| Crystal | Space group | Case | Theory | Remark | Result | measured |
|---|---|---|---|---|---|---|
| ScSnGeSbSe5 | P3m1 | -1% (0001) biaxial strain | rVV10 | - | relative change in the (0001) interplanar spacing 0.837 % | - |
| sodium yttrium tetrafluoride (NaYF4) | R-3m | under 5 GPa | GLLB-SC | - | theoretical minimum vertical band gap 12.49 eV | - |
| Mo6AgPt | Pm-3 | - | PBE | doubtful: it includes the strain energy of another functional's geometry | ΔE_f 0.17 eV per atom | - |
| Pb2TiSnO6 | I4mm | -1.5% (001) biaxial strain | PBEsol | - | lattice parameter a 5.569 Å; c 8.257 Å; ρ 8.780 g/cm3; mean NN distance 2.057 Å; min. O–1NN distance 1.858 Å; d_max from O to its first coordination shell 2.157 Å | - |
| Fe3TlTe3 | P63/m | - | SevenNet-l3i5 (machine-learned potential) | - | ΔE_f -0.18 eV per atom | - |
| Mg3Sb2 | P-3m1 | -3% biaxial strain in the (10-10) plane, other dimensions held | PBEsol | without LO-TO splitting | highest phonon wavenumber at q = 0 (without LO–TO splitting) 261 1/cm | - |
| GeSiO4 | Fmmm | under 16 GPa | LDA | - | effective mass of electrons 0.61 mₑ | - |
| Ni8GeSi7 | Cm | ε_biax = +1.6% in the (001) plane, all other strains zero | r2SCAN | - | mean NN distance 2.288 Å; min. Ge–1NN distance 2.337 Å; d_max from Ge to its first coordination shell 2.731 Å | - |
| rock-salt NaF | Fm-3m | -1% biaxial strain in the (001) plane | PBE | - | atomic volume 12.9 Å^3/atom | unstrained NaF (Fm-3m): volume = 12.49 Å³/atom (341 K, diffraction) |
| cubic dipotassium hexabromorhenate | - | - | revTPSS | not the ground state | magnetization M 0.33 μ_B/atom | - |
| Nb2Mo2SSe7 | P3m1 | +1% (0001) biaxial strain | PBE+D3(BJ) | - | relative change in the (0001) interplanar spacing -0.416 % | - |
| hexagonal boron nitride | - | -1.5% (0001) biaxial strain | LDA | - | energy difference ΔE with respect to the unstrained lattice 14.22 meV per atom; direction-averaged in-plane stress σ_ip (positive for tension) -17.94 GPa | - |